Computed values

- CsPrSe2 (R-3m): r²SCAN+rVV10 average volume per atom 35 Å3/atom
- tetragonal MgLi2GeTe4 (I-42m): r²SCAN average volume per atom 31 Å3/atom
- orthorhombic MoMg3N4 (Pmn2_1): a hybrid's calculation of manganese's light (HSE06 ΔSCF on r²SCAN+U's structure, scaled to measurement) emission energy E_em of Mn²⁺ 2.016 eV
- trigonal Mo2NbO8 (P-3m1): r²SCAN elongation of the equilibrium crystal habit 1, equilibrium morphology flatness 2.68, dominant facet family's share of the equilibrium crystal shape (ECS) area 60 %, Wulff-averaged surface energy 0.28 J/m2, 5 nm particle formation energy -2.239 eV per atom, equilibrium morphology sphericity 0.74
- trigonal Ir2BiO6 (P-31m): r²SCAN bulk elastic modulus 146 GPa
- Sc7Sb2Te2 (Imm2): r²SCAN+rVV10 average volume per atom 24 Å3/atom
- tetragonal Sc5CN4 (I4/m), (310)-oriented surface: r²SCAN vacuum work function 4.2 eV
- triclinic Al3Fe5Ca8O20 (P1): r²SCAN+U computed E_gap 2.5 eV
- alpha-NaFeO2-type HfSrN2: r²SCANh computed E_g^dir 1.83 eV, computed fundamental gap including spin–orbit effects 1.15 eV, theoretical density 8.59 g/cc, energy relative to the most stable decomposition products 14 meV atom⁻¹
- moissanite-6H (SiC), In-for-Si substitution (InSi): the study of a defect (r²SCAN, against HSE06's band edges) defect formation energy at mid-gap under the most favorable growth conditions 3.48 eV
- tetragonal ZnHgCa2Te4 (I-42m): r²SCAN bulk elastic modulus 33 GPa
- orthorhombic PdBa2Ge3 (Fmmm), (010)-oriented surface: r²SCAN vacuum work function 1.3 eV